First-principles data

crystal	space group	case	method	remark	result	lab value
ordered In₀.₈₇₅Al₀.₁₂₅P₀.₇₅As₀.₂₅	Pm	-	MACE-MPA-0+D3(BJ) (machine-learned potential)	-	lowest optical phonon at the zone centre (negative if imaginary) 40.75 cm⁻¹	-
Bi₂Zn₃	Pn3̄m	-	LDA	-	lowest optical phonon at the zone centre (negative if imaginary) -73.21 cm⁻¹	-
Co₂IrPtSi₄	Pm	-	PET-OMat-S (machine-learned potential)	-	lowest optical phonon at the zone centre (negative if imaginary) 99.14 cm⁻¹	-
ordered Hf₀.₂₅Zr₀.₂₅Ti₀.₅O₂	Cm	-2% uniaxial strain parallel to [010]	PBEsol	-	lowest optical phonon at the zone centre (negative if imaginary) 96.29 cm⁻¹; mean electronic relative permittivity 4.893; long-wavelength refractive index (mean over directions) 2.212	-
hexagonal B₂Mg	-	+4.5% uniaxial strain parallel to [11̄00]	PBE	-	lowest optical phonon at the zone centre (negative if imaginary) 306.7 cm⁻¹	-
MgNa₂Sn	P6₃/mmc	under biaxial strain of -1.5% in the (0001) plane	PET-OMat-S (machine-learned potential)	-	lowest optical phonon at the zone centre (negative if imaginary) 48.12 cm⁻¹	-
AlNbO₆Pb₂	P4/mmm	under biaxial strain of -1% in the (001) plane	PBE	-	lowest optical phonon at the zone centre (negative if imaginary) -98.50 cm⁻¹	-
wurtzite InSb	-	-	PET-OMAD-S (machine-learned potential)	-	lowest optical phonon at the zone centre (negative if imaginary) 32.91 cm⁻¹	-
SbSn	P4/mmm	-	PBE	-	lowest optical phonon at the zone centre (negative if imaginary) 21.32 cm⁻¹	-
BiGaN2	P3m1	-	PBE	-	lowest optical phonon at the zone centre (negative if imaginary) 62.82 cm⁻¹	-
AgInLi₂	F4̄3m	-	PET-OMat-S (machine-learned potential)	-	lowest optical phonon at the zone centre (negative if imaginary) 116.1 cm⁻¹	-
zinc-blende Si₀.₅Ge₀.₅	F4̄3m	under biaxial strain of -1% in the (001) plane	MACE-MPA-0 (machine-learned potential)	-	lowest optical phonon at the zone centre (negative if imaginary) 321.6 cm⁻¹	-
Al₂BaHfO₆	R32	in the unit cell of BaAl₂TiO₆	r2SCAN	-	lowest optical phonon at the zone centre (negative if imaginary) -242.0 cm⁻¹	-
N₅NbTi₄	R3̄m	-	GFN1-xTB (tight binding)	-	lowest optical phonon at the zone centre (negative if imaginary) 67.91 cm⁻¹	-
CaH₄Rb₂	I4/mmm	under biaxial strain of -1% in the (110) plane	WC	-	lowest optical phonon at the zone centre (negative if imaginary) 59.12 cm⁻¹	-
Al₂O₆PbZr	I4̄2m	-	MACE-MPA-0+D3(BJ) (machine-learned potential)	-	lowest optical phonon at the zone centre (negative if imaginary) -231.2 cm⁻¹	-
w-AlN	-	+1.6% uniaxial strain parallel to [0001]	PBE	-	lowest optical phonon at the zone centre (negative if imaginary) 231.5 cm⁻¹	-
Al₁₀CuTa	R3̄	-	EAM (force field)	-	lowest optical phonon at the zone centre (negative if imaginary) 45.59 cm⁻¹	-
NiAs-type BaO	P6₃/mmc	under biaxial strain of -1% in the (0001) plane	PBE	-	lowest optical phonon at the zone centre (negative if imaginary) 77.12 cm⁻¹; mean electronic relative permittivity 4.517; long-wavelength refractive index (mean over directions) 2.125; birefringence (extraordinary less ordinary index) 0.067	unstrained BaO (Fm-3m): electronic permittivity 4 (298 K); unstrained BaO (rock-salt, Fm-3m): refractive index 1.98 (at 589 nm)
ordered AlP₀.₅As₀.₅	R3m	under biaxial strain of +1.2% in the (0001) plane	PBEsol	-	lowest optical phonon at the zone centre (negative if imaginary) 86.49 cm⁻¹; mean electronic relative permittivity 8.974	-
beta-N₄Si₃	P6₃/m	+1% strain along the [0001] axis, no transverse cell relaxation	PBE	-	lowest optical phonon at the zone centre (negative if imaginary) 175.7 cm⁻¹; mean electronic relative permittivity 4.285; long-wavelength refractive index (mean over directions) 2.070; birefringence (extraordinary less ordinary index) 0.028	unstrained N4Si3 (P63/m): electronic permittivity 4; unstrained N4Si3 (β, P63/m): refractive index 2.02 (single crystal, at 589 nm, in the basal plane, immersion)
CrSi2	P6422	-2.25% biaxial strain in the (0001) plane, other dimensions held	r2SCAN	-	lowest optical phonon at the zone centre (negative if imaginary) 216.0 cm⁻¹	-
TiSnS4	P-3m1	+2.4% biaxial strain in the (0001) plane, other dimensions held	PBE+D3(BJ)	-	lowest optical phonon at the zone centre (negative if imaginary) 26.17 cm⁻¹	-
tetragonal O₃W	P4/nmm	+0.75% uniaxial strain parallel to [001]	PW91	-	lowest optical phonon at the zone centre (negative if imaginary) -135.5 cm⁻¹	-
CN₄Si₂	P2₁/m	-	LDA	-	lowest optical phonon at the zone centre (negative if imaginary) 152.3 cm⁻¹	-
MgZnNF	P3m1	-	SevenNet-0 (machine-learned potential)	-	lowest optical phonon at the zone centre (negative if imaginary) -63.02 cm⁻¹	-
Te₂Zr	-	sheet, +0.5% uniaxial strain along the shortest lattice vector	CHGNet 0.3.0 (machine-learned potential)	-	lowest optical phonon at the zone centre (negative if imaginary) 69.26 cm⁻¹	-
As₂In₃P	I4̄m2	-	PBE	-	lowest optical phonon at the zone centre (negative if imaginary) 50.29 cm⁻¹	-
Ba₂FeO₆Ta	P4/mmm	-	CHGNet 0.3.0 (machine-learned potential)	not the ground state	lowest optical phonon at the zone centre (negative if imaginary) -27.91 cm⁻¹	-
CuAlSn2P4	I-4	-	PET-MAD-S 1.6 (machine-learned potential)	-	lowest optical phonon at the zone centre (negative if imaginary) 88.70 cm⁻¹	-
AlBiS₃	P2₁/m	-	PET-OMat-S (machine-learned potential)	-	lowest optical phonon at the zone centre (negative if imaginary) 42.19 cm⁻¹	-
ordered Zr₁.₅Ti₀.₅NbN₃	Pm	-	PET-OMAD-S (machine-learned potential)	-	lowest optical phonon at the zone centre (negative if imaginary) 135.2 cm⁻¹	-